We ran DFT (r2SCAN) on the (310) surface of Ni4SnSb12 [Im-3] (no spin) and found that its E<sub>surf</sub> is 0.45 J/m^2.

We ran DFT (r2SCAN) on Cs<sub>2</sub>NiCl<sub>5</sub> [P4/mmm, tetragonal] and found that its calculated bandgap energy is 0.92 eV.

We ran r2SCAN+rVV10 on Tl<sub>3</sub>S<sub>2</sub> (001) [P2<sub>1</sub>, monoclinic] and found that its E<sub>surf</sub> is 0.20 J/m^2.

We ran Boltzmann equation in r2SCAN, with O's mass set to 8 on zircon-type LuVO4 [I41/amd] (temperature: 300, mass of: O, mass: 8.0) and found that its coherence fraction κ<sub>C</sub>/(κ<sub>P</sub> + κ<sub>C</sub>) at 300 K from r2SCAN BTE calculations with one element's mass modified is 3.65 %, its four-phonon scattering fraction for heat-carrying modes at 300 K from the Boltzmann transport equation with r2SCAN and an altered atomic mass for one element is 5.7 %, its phonon mean free path at 50% cumulative lattice thermal conductivity at 300 K (BTE, r2SCAN, one element's mass changed) is 46.7 nm, its BTE-calculated LTC along the a axis at 300 K using r2SCAN with one element assigned a different mass is 8.43 W/m-K, its b-axis lattice thermal conductivity at 300 K (BTE, r2SCAN) with the atomic mass of one element changed is 8.43 W/m-K and its κ<sub>L</sub> along c at 300 K (r2SCAN BTE, mass of one atomic species changed) is 10.83 W/m-K.

When Rb<sub>6</sub>Si<sub>10</sub>O<sub>23</sub> [Amm2, orthorhombic] is calculated with r2SCANh, the mean atomic volume is 15.7 Å³/atom. As measured, it has a volume of 15.73 Å³/atom (diffraction).

We ran DFT (r2SCAN) on ThSe [P4/nmm] and found that its mean atomic volume is 26.3 Å³/atom. In the lab, ThSe (Fm-3m) shows a volume of 25.35 Å³/atom (diffraction).

When In<sub>3</sub>GaO<sub>6</sub> [Ia-3, cubic] is calculated with hybrid DFT (HSE06), the net magnetization is 0.00 μB/atom.

When Sc<sub>6</sub>ReO<sub>12</sub> [R-3, rhombohedral] is calculated with DFT (r2SCAN), the D<sub>calc</sub> is 5.01 g/cm^3, the formation energy with respect to competing phases is 13 meV atom⁻¹ and the energy of cohesion is 6.84 eV per atom.